Computed values

[r2SCAN+rVV10] YMnAsO (space group I4mm): V/N = 18 Å^3/atom
[r2SCAN+U] LiNbO3-type FeScO3 (space group R3c): V/N = 11 Å^3/atom
[r2SCAN meta-GGA] Ba2InO3Br (space group P4/nmm): V/N = 20 Å^3/atom
[r2SCAN meta-GGA] Cr3O2 (space group Cccm): V/N = 13 Å^3/atom
[r2SCAN meta-GGA] Ba2TcO4 (space group I4/mmm): V/N = 16 Å^3/atom
[r2SCAN+U] 2H-CuFeO2: V/N = 11 Å^3/atom; vs experiment: volume = 11.42 Å³/atom (diffraction)